r²SCAN predicts that Y₂TaO₅ [Pnma] has an average volume per atom of 14 Å3/atom.

r²SCAN predicts that Nb8V3N12 [P-31m] has an average volume per atom of 10 Å3/atom.

r²SCAN predicts that Dy₂PdGeO₆ [C2/c] has an average volume per atom of 13 Å3/atom.

r2SCAN+rVV10 predicts that Fe2SeS2 [P1] has an average volume per atom of 20 Å3/atom.

When TlInSe2 (I4/mcm) is measured, the volume is 27.77 Å³/atom (diffraction). optB86b-vdW predicts that tetragonal TlInSe₂ has an average volume per atom of 28 Å3/atom.

r2SCAN+U predicts that V4HO4(PO4) [P4/n] has an average volume per atom of 12 Å3/atom.

r²SCAN gives Mg₄SnB₂ [C2/m] an average volume per atom of 17 Å3/atom.

r2SCAN+rVV10 gives Cs₈VAs₁₄O₃F [P1] an average volume per atom of 33 Å3/atom.

r2SCAN+rVV10 gives FeGeS₂ [C2/c] an average volume per atom of 23 Å3/atom.

r2SCAN+rVV10 predicts that Mn₂Sc₂Se₅ [R3m] has an average volume per atom of 23 Å3/atom.

r2SCAN+rVV10 predicts that Au(NO₃)₃ [Fmm2] (spin-paired calculation) has an average volume per atom of 15 Å3/atom.

Experimentally, S6O18 (Pna21) has a volume of 14.34 Å³/atom (diffraction). r2SCAN+D4 predicts that S₆O₁₈ [R3̄] has an average volume per atom of 14 Å3/atom.

r2SCAN+rVV10 gives La₄NiSb₅ [P6₃/mmc] an average volume per atom of 31 Å3/atom.

r2SCAN+rVV10 gives Tl(OH)₃ [R3̄] an average volume per atom of 10 Å3/atom.

r²SCAN gives CsTe3I [C2] an average volume per atom of 43 Å3/atom.

r²SCAN gives BaGa₃SbO₅ [P1] an average volume per atom of 16 Å3/atom.